Computed values

[PBE] F3 Sn1 (Fm3̄m): calculated bandgap = 2.9 eV
[HSE06] epsilon-Lu₂S₃: calculated bandgap = 3.5 eV; vs experiment: band gap = 3.44 eV (295 K, optical absorption edge)
[HSE06] scheelite-type LuVO4 (I41/a): calculated bandgap = 4.2 eV; vs experiment: LuVO4 (I41/amd): band gap = 3.8 eV (single crystal)
[DD-r2SCANH] C1 Ca2 O4 (Pnma): calculated bandgap = 8.9 eV
[r2SCANh] orthorhombic CaHfO3 (Pnma): calculated bandgap = 5.9 eV
[HSE06] Ba2 Bi1 Nb1 O6 (R3̄): calculated bandgap = 3.2 eV; vs experiment: Ba2 Bi1 Nb1 O6 (double perovskite, R-3): band gap = 2.8 eV (film, 300 K, UV-vis-NIR absorption)
[HSE06] F1 Li1 O3 Se1 (P1): calculated bandgap = 6.0 eV
[HSE06] C3N4 (P1): calculated bandgap = 2.8 eV